With r2SCAN, we obtain for interstitial He in ZrPtGe [F-43m] (remark: in a cell of 12 atoms) a single-atom helium binding energy in the host of -1.05 eV and a ΔV on adding one He atom of 2.7 Å^3.
Calculations on Y₂InN [Cmcm] with r2SCAN yield a heat of formation of -1.22 eV/atom.
Calculations on the (110) surface of Ni₅Zn₂B₂As [P4/mbm] with RPBE (remark: on (110), next to Ni) yield an Ea(H₂(g) dissociative adsorption, RPBE) of 0.58 eV and a transition-state energy ETS for dissociative adsorption of H₂ with the RPBE functional of 0.58 eV.
With PET-MAD, by classical dynamics, we obtain for Mn5Si3-type Zr₅Si₃ (element: Zr, temperature: 1500, vacancies: 2) (remark: an upper limit) a log₁₀ D*(Zr) (value or upper bound, 1500 K, 2% Zr vacancies, uMLIP MD) of -8.44 cm²/s.
With PBEsol, we obtain for the (111) surface of Cu2NiAl [I4/mmm] (no spin) a work function of 4.68 eV.
Calculations on SrCa₂SnTe₄ [I4/mmm] with r2SCAN yield a V/N of 34.0 Å³ per atom.
With r2SCAN, we obtain for the (01-11) surface of CuZn₂ScO₄ [P-3m1] (remark: may be polar) a specific surface energy of 1.41 J/m².
Calculations on Mn₂FeN₃ [Cmcm] with r2SCAN yield a calculated density of 5.46 g/cm^3, a cohesive energy of 4.64 eV/atom and an electronic DOS g(EF) of 0.225 per eV per atom.
Calculations on Li₂H₄TeO₆ [C2/m] with r2SCAN+rVV10 yield a K0 of 56 GPa.
With r2SCAN, we obtain for β-Nb2N [P-31m] a heat of formation of -1.05 eV/atom. In the lab, it shows a formation enthalpy of -255.6 kJ/mol (298.15 K, combustion bomb calorimetry).
Calculations on Sr₂Nb₂O₇ (strontium pyroniobate) [Cmc2₁] with r2SCAN yield a heat of formation of -3.20 eV/atom.
With r2SCAN, we obtain for Hf₄Ru₇As₆ [Im-3m] a net spin moment of 0.00 μB per atom.
Calculations on Al₇C₃N₃ [P6₃mc] with HSE06 yield a theoretical band gap Eg of 0.00 eV.
Calculations on Cu₂MgSiSe₃S [Pmn2₁] with r2SCAN+rVV10 yield a heat of formation of -0.68 eV/atom.
Calculations on KAgSe [P63/mmc] with the RPA on two polymorphs (on r2SCAN's orbitals) yield a RPA energy relative to the other polymorph of -16 meV/atom.
Calculations on WNi₅Cu₃ [Amm2] with r2SCAN yield a G of 89 GPa and a modulus of elasticity of 235 GPa.
With r2SCAN, we obtain for Ni₃B (trinickel boride) [I-4] a theoretical band gap Eg of 0.00 eV. Experimentally, Ni3B (Pnma) has a band gap of 0 eV (a metal, no gap).
With G₀W₀@r2SCAN (with r2SCAN's spin-orbit coupling added), we obtain for YSb₃Te₆ [P2₁/m] a theoretical minimum direct band gap (G0W0+SOC) of 0.76 eV and a theoretical difference between the direct and fundamental band gaps (G0W0+SOC) of 0.14 eV.
Calculations on Ti₃B₁₆O₆N₁₆ [P-3] with r2SCAN yield a calculated density of 2.58 g/cm^3, a signed distance to the hull of all other phases (positive above) of 43 meV/atom and a cohesive energy of 6.81 eV/atom.
Calculations on ordered SrHf₀.₅Zr₀.₅S₃ [P2₁/c] with r2SCAN yield a V/N of 23.5 Å³ per atom.
With PBEsol, we obtain for the (01-12) surface of Y₂Ni [P3m1] (no spin) a specific surface energy of 1.16 J/m².
Calculations on a neutral vacancy on the O sublattice in K₂NaRuO₅ [P3₁] with r2SCAN yield a vacancy-induced change in total magnetic moment of 0.08 Bohr magnetons.
Calculations on Ga7As3O18 [P-1] with r2SCAN+rVV10 yield a heat of formation of -1.82 eV/atom.
With r2SCAN+rVV10, we obtain for the (001) surface of BaZrSb₂ [I-42d] a specific surface energy of 0.47 J/m².